Calculated properties

crystal & symmetry & case & lab value & method & volume per atom [A^3/atom] \\
\hline
CoAg2Cu2 & I4/mmm & +2% biaxial strain in the (001) plane & - & PET-OMat-S (machine-learned potential) & 14.1 \\
barium zirconium palladium antimonide (BaZrPd2Sb2) & P-3m1 & biaxially strained by -3% in the (0001) plane & - & MACE-MPA-0 (machine-learned potential) & 24.4 \\
ordered WS1.5Se0.5 & Cm & biaxially strained by +1.2% in the (100) plane & - & SevenNet-0+D3(BJ) (machine-learned potential) & 18.3 \\
MnFe3 intermetallic & P63/mmc & - & - & MEAM (force field) & 11.9 \\
CrRh4 & I4/m & -2% biaxial strain in the (001) plane & - & MACE-MPA-0 (machine-learned potential) & 13.5 \\
Sr2CuTeO6 & I4/m & - & volume 12.49 Å³/atom (diffraction) & DFT (r2SCAN) & 12.6 \\
Ag3InSe2 & R32 & - & - & SevenNet-l3i5 (machine-learned potential) & 22.5 \\
tetragonal pentamolybdenum trisilicide & - & 4 GPa & Mo5Si3 (I4/mcm) at ambient pressure: volume 14.17 Å³/atom (diffraction) & DFT-PBEsol & 13.8 \\